- YAg₂ (I4/mmm): r²SCAN volume 21 Å³/atom
- VTeF₂ (P4/mmm): GGA-PBEsol (remark: not the ground state) volume 19 Å³/atom
- Co₂Ni₂GeSi₃ (Pm): PET-OMat-S (machine-learned potential) volume 12 Å³/atom
- YScInN3 (P3m1): LAK volume 13 Å³/atom
- BaAl₂SnO₆ (P4/mmm), under an applied pressure of 8 GPa: PET-OMAD-S (machine-learned potential) volume 10 Å³/atom
- TaSbO₅ (Amm2), -1.6% uniaxial deformation along [010]: GGA-PBEsol volume 14 Å³/atom
- Ca₂Al₃As₃ (P4mm): GGA-PBEsol volume 20 Å³/atom
- Mg2Pb (Fm-3m): PET-OMat-S (machine-learned potential) volume 28 Å³/atom; vs measured: volume = 26.38 Å³/atom (293 K, diffraction)